Within DFT-HSE06, PdF4 (palladium(IV) fluoride) in I4_1md, No. 109 is found to have a unit cell dimension a of 6.578 Å and a unit-cell parameter c of 6.049 Å. Within DFT-r2SCAN, S substituting for As (site 4 of 7) in Ga4Al3As7 in Imm2 (1 in 14) is found to have a unit cell dimension a of 4.042 Å, a lattice parameter b of 4.018 Å, a unit-cell parameter c of 39.39 Å, an average distance from the impurity site to the 4 nearest atoms of 2.458 Å and a lattice volume change on a per-atom basis of 0.166 %. Within DFT-r2SCAN, the point defect Li_Mg in MgPt3 in Cmmm, No. 65 (1 out of 8) is found to have a unit cell dimension a of 5.604 Å, a lattice parameter b of 7.643 Å, a unit-cell parameter c of 2.829 Å, an average distance from the impurity site to the 12 nearest atoms of 2.759 Å and a lattice volume change on a per-atom basis of -0.721 %. Within DFT-PBEsol, orthorhombic perovskite scandium orthoaluminate is found to have a unit cell dimension a of 5.220 Å, a lattice parameter b of 7.209 Å and a unit-cell parameter c of 4.918 Å. In experiments on it, a = 5.232, b = 7.205, c = 4.937 Å (283 K, diffraction, on the paper's own axes). ordered ZrSi0.5Ge0.5 in Pmc2_1, No. 26 was studied in DFT-r2SCAN, where its unit cell dimension a equals 3.848 Å, its lattice parameter b equals 5.362 Å, its unit-cell parameter c equals 7.055 Å, its ρ equals 6.460 g/cm3, its average nearest-neighbour interatomic distance equals 2.644 Å and its mean nearest-neighbour (NN) distance of silicon for a coordination number of 9 equals 2.751 Å. Within DFT-PBEsol, Bi substituting for Nb (next to 2 C and 4 N) in Ta2Nb2CN3 in Cm (12.5% Bi) is found to have a unit cell dimension a of 12.22 Å, a lattice parameter b of 3.013 Å, a unit-cell parameter c of 5.217 Å, an average distance from the impurity site to the 6 nearest atoms of 2.391 Å and a lattice volume change on a per-atom basis of 2.941 %. Within DFT-r2SCAN, RuAgO4 in P-1, No. 2 is found to have a unit cell dimension a of 4.938 Å, a lattice parameter b of 5.318 Å, a unit-cell parameter c of 6.379 Å, a ρ of 6.084 g/cm3, an average nearest-neighbour interatomic distance of 1.813 Å and a separation of the closest pair of atoms of 1.399 Å. RbPt2S3 in R-3m, No. 166 was studied in DFT-PBEsol, where its unit cell dimension a equals 7.088 Å and its unit-cell parameter c equals 19.86 Å. Hf substituting for Pt in Pt2B in P63/mmc (2.78% Hf) was studied in DFT-r2SCAN, where its unit cell dimension a equals 2.952 Å, its unit-cell parameter c equals 10.28 Å, its average distance from the impurity site to the 3 nearest atoms equals 2.593 Å and its lattice volume change on a per-atom basis equals 1.192 %. The point defect Pb_Ag in CaAgSeCl in R-3m, No. 166 (1 out of 8) was studied in r2SCAN+D3(BJ), where its unit cell dimension a equals 4.238 Å, its unit-cell parameter c equals 38.21 Å, its average distance from the impurity site to the 7 nearest atoms equals 2.998 Å and its lattice volume change on a per-atom basis equals 2.504 %. Br substituting for Te (next to 1 Mo and 2 Ta) in TaMo3Se6Te2 in P1 (1 in 4) was studied in r2SCAN+D3(BJ), where its unit cell dimension a equals 3.380 Å, its lattice parameter b equals 5.856 Å, its unit-cell parameter c equals 13.64 Å, its average distance from the impurity site to the 3 nearest atoms equals 2.631 Å and its lattice volume change on a per-atom basis equals -1.333 %. The point defect Sb_Si in monoclinic Pt3Si (1 out of 8) was studied in DFT-r2SCAN, where its unit cell dimension a equals 7.780 Å, its lattice parameter b equals 7.864 Å, its unit-cell parameter c equals 5.436 Å, its average distance from the impurity site to the 6 nearest atoms equals 2.599 Å and its lattice volume change on a per-atom basis equals 1.891 %. CsInBr3 in R-3 was studied in DFT-r2SCAN, where its unit cell dimension a equals 8.200 Å and its unit-cell parameter c equals 19.69 Å. Within DFT-PBEsol, the point defect Na_Ti in Ti2C (dititanium carbide) in I4_1/amd, No. 141 (1 out of 16) is found to have a unit cell dimension a of 6.083 Å, a unit-cell parameter c of 8.594 Å, an average distance from the impurity site to the 3 nearest atoms of 2.391 Å and a lattice volume change on a per-atom basis of 1.798 %. Within DFT-r2SCAN, the point defect Si_V (12-fold site) in V5Se4 in I4/m, No. 87 (20% Si doping) is found to have a unit cell dimension a of 9.824 Å, a unit-cell parameter c of 3.237 Å, an average distance from the impurity site to the 12 nearest atoms of 2.616 Å and a lattice volume change on a per-atom basis of 8.959 %. Within DFT-r2SCAN, Ti4VO8 in C2/m is found to have a unit cell dimension a of 10.02 Å, a lattice parameter b of 5.886 Å and a unit-cell parameter c of 5.729 Å. Within DFT-PBEsol, CrRhNi6 in P-6m2, No. 187 is found to have a unit cell dimension a of 4.988 Å and a unit-cell parameter c of 4.065 Å. Within r2SCAN+D3(BJ), the point defect Br_S (site 1 of 3) in TeS in P1, No. 1 (3.7% Br doping) is found to have a unit cell dimension a of 4.268 Å, a lattice parameter b of 4.471 Å, a unit-cell parameter c of 10.29 Å, an average distance from the impurity site to the 2 nearest atoms of 2.979 Å and a lattice volume change on a per-atom basis of 1.779 %. Within DFT-r2SCAN, Cd substituting for In in Cu2In in Fd-3m (1 in 8) is found to have a unit cell dimension a of 7.050 Å, an average distance from the impurity site to the 16 nearest atoms of 2.946 Å and a lattice volume change on a per-atom basis of -0.285 %. Within DFT-r2SCAN, Ti2VIr2CoAl2 in P-4m2, No. 115 is found to have a unit cell dimension a of 4.292 Å and a unit-cell parameter c of 6.089 Å. Ge substituting for P in LaPO4 in P6222 (1 in 6) was studied in DFT-r2SCAN, where its unit cell dimension a equals 7.253 Å, its unit-cell parameter c equals 6.549 Å, its average distance from the impurity site to the 4 nearest atoms equals 1.743 Å and its lattice volume change on a per-atom basis equals 1.720 %. W2TiMoS8 in P3m1, No. 156 was studied in r2SCAN+D3(BJ), where its unit cell dimension a equals 3.202 Å and its unit-cell parameter c equals 24.56 Å. Within DFT-r2SCAN, the point defect Ta_Zr in LiZrPdAl in F-43m, No. 216 (1 out of 8) is found to have a unit cell dimension a of 6.323 Å, an average distance from the impurity site to the 8 nearest atoms of 2.685 Å and a lattice volume change on a per-atom basis of -0.734 %. AgBO2 (silver metaborate) in C2/m, No. 12 was studied in DFT-r2SCAN, where its unit cell dimension a equals 10.09 Å, its lattice parameter b equals 4.033 Å and its unit-cell parameter c equals 5.128 Å. Within DFT-r2SCAN, Ti6Ge2Si in P31m, No. 157 is found to have a unit cell dimension a of 6.887 Å and a unit-cell parameter c of 3.515 Å. Within DFT-PBEsol, Bi2Sn3As6 in Cm is found to have a unit cell dimension a of 7.121 Å, a lattice parameter b of 4.108 Å and a unit-cell parameter c of 18.61 Å. The point defect Pt_Sn in pyrite-type tin(IV) oxide in Pa-3, No. 205 (1 out of 16) was studied in DFT-r2SCAN, where its unit cell dimension a equals 5.090 Å, its average distance from the impurity site to the 6 nearest atoms equals 2.030 Å and its lattice volume change on a per-atom basis equals -0.610 %. Sc2AuGa3 in P3m1 was studied in DFT-r2SCAN, where its unit cell dimension a equals 4.324 Å and its unit-cell parameter c equals 6.775 Å. The point defect F_O (site 2 of 3) in Ca3MgO4 in Pmmm, No. 47 (1 out of 16) was studied in DFT-r2SCAN, where its unit cell dimension a equals 3.271 Å, its lattice parameter b equals 4.728 Å, its unit-cell parameter c equals 6.616 Å, its average distance from the impurity site to the 6 nearest atoms equals 2.422 Å and its lattice volume change on a per-atom basis equals 0.331 %. The point defect Ga_Au in Pd2Au in I4/mmm, No. 139 (1 out of 9) was studied in DFT-r2SCAN, where its unit cell dimension a equals 2.831 Å, its unit-cell parameter c equals 11.71 Å, its average distance from the impurity site to the 12 nearest atoms equals 2.786 Å and its lattice volume change on a per-atom basis equals -0.755 %. The point defect Lu_Gd (site 1 of 3) in monoclinic gadolinium sesquioxide (1 out of 12) was studied in DFT-PBEsol, where its unit cell dimension a equals 13.93 Å, its lattice parameter b equals 3.532 Å, its unit-cell parameter c equals 8.666 Å, its average distance from the impurity site to the 7 nearest atoms equals 2.346 Å and its lattice volume change on a per-atom basis equals -0.923 %. Within DFT-PBEsol, the point defect Eu_Ba in Ba2Zn2SiSn in P-6m2, No. 187 (1 out of 8) is found to have a unit cell dimension a of 4.462 Å, a unit-cell parameter c of 9.624 Å, an average distance from the impurity site to the 12 nearest atoms of 3.466 Å and a lattice volume change on a per-atom basis of -2.128 %.